Simulation summary

hexagonal tungsten trioxide in P6/mmm, no. 191, at a pressure of 3 GPa | DFT-LDA | calculated Eg^dir 1.390 eV; vs experimental value: WO3 (P21/c) at ambient pressure: smallest direct gap = 3.5 eV (direct optical gap, photoelectrochemical)
HfSSe in P-3m1, no. 164 | HSE06@PBE | calculated Eg^dir 1.905 eV
PbZrBr6, ultrathin sheet, ε_biax = -3% in plane | GGA-PBEsol | calculated Eg^dir 2.636 eV
Cd2ZnCl6 in P-3m1, no. 164 | PBE0@PBE | calculated Eg^dir 5.760 eV
BaSrZr2O6 in Fm-3m, no. 225, same cell size and shape as BaSrTi2O6 | GGA-PBE | calculated Eg^dir 3.505 eV
titanium dioxide in Fd-3m, no. 227 | r2SCANh | calculated Eg^dir 4.674 eV; vs experimental value: TiO2 (anatase, I41/amd): smallest direct gap = 3.5 eV
SrBaTi2O6 in Amm2, no. 38 | WC | calculated Eg^dir 2.370 eV; vs experimental value: SrBaTi2O6 (alloy, Pm-3m): smallest direct gap = 3.96 eV (film, optical transmittance)
InScO3 in P3m1 | HSE06 hybrid DFT | calculated Eg^dir 2.449 eV
ordered Si0.875Ge0.125 in P-43m, no. 215 | HSEsol | calculated Eg^dir 0.920 eV
In2O3 in C2/m | HSE06@PBE | calculated Eg^dir 2.218 eV; vs experimental value: In2O3 (cubic bixbyite, Ia-3): band gap = 2.7 eV (single crystal, photoemission)
Rb2SiF6 in Fm-3m, -0.5% uniaxial strain along [111] | HSE06@PBE | calculated Eg^dir 9.583 eV
yttrium orthoaluminate in R-3c, no. 167 | vdW-DF-cx | calculated Eg^dir 5.090 eV
GeSc2SeTe3, ultrathin sheet | rSCAN (remark: doubtful: the gap is so narrow that the bands may be crossed or inverted) | calculated Eg^dir 0.696 eV
ScGa2Al2N5 in R3m, at 10 GPa | SCAN | calculated Eg^dir 3.302 eV
ordered W0.75Mo0.25Se2 in Imm2, no. 44, biaxial ε∥ = +0.5%, (001) plane | PBE+D3(BJ) | calculated Eg^dir 1.191 eV
W2Mo2Se7Te in Cm | rVV10 | calculated Eg^dir 1.086 eV